Simulation summary

At the SG4 level, Hf2ZrRh (P4/mmm) (-0.8% uniaxial strain along [110]) shows a V/N of 19 Å^3/atom. At the r2SCAN meta-GGA level, Mn3Si (trimanganese silicide) (Pm-3n) (remark: doubtful) shows a V/N of 11 Å^3/atom. When Mn3Si (Fm-3m) is measured, the volume is 11.71 Å³/atom (diffraction). According to GGA-PBEsol, CsPSSe2 (Immm) (+1.6% strain applied along the [100] axis) has a V/N of 32 Å^3/atom. According to vdW-DF3-opt2, ZrAuIn (F-43m) (-0.75% biaxial strain in the (111) plane) has a V/N of 22 Å^3/atom. According to Stillinger-Weber (force field), Zn5CdSe6 (R3m) has a V/N of 24 Å^3/atom. At the r2SCAN+D3(BJ) level, BaAg2SnTe4 (I222) shows a V/N of 34 Å^3/atom. According to CHGNet 0.3.0+D3(BJ) (machine-learned potential), cubic CaSiO3 perovskite (Pm-3m) (+1.5% biaxial strain in the (110) plane) has a V/N of 9 Å^3/atom. As measured, unstrained CaSiO3 (P-1) has a volume of 13.26 Å³/atom (diffraction). At the BLYP level, Ta5Mo (P4/mmm) shows a V/N of 18 Å^3/atom. At the r2SCAN+rVV10 level, YC8 (P6/mmm) shows a V/N of 10 Å^3/atom. According to DFT-LDA, Al2PAs (R3m) has a V/N of 21 Å^3/atom. According to GGA-PBEsol, In4BiNi (P4/mmm) has a V/N of 25 Å^3/atom. According to GGA-PBEsol, ZnPt3 (P4/mmm) has a V/N of 15 Å^3/atom. Measurements on ZnPt3 (Pm-3m) find a volume of 14.75 Å³/atom (diffraction).